DFT results

PBE predicts that CoPb3Bi (space group P42/mnm) has a largest spin moment on one atom of 1.060 μB.

Experiment gives NiPS3 (C2/m) an ordered moment of 1.05 μB (for Ni, by neutron diffraction). LDA gives NiPS3 (space group C2/m) a largest spin moment on one atom of 0.923 μB.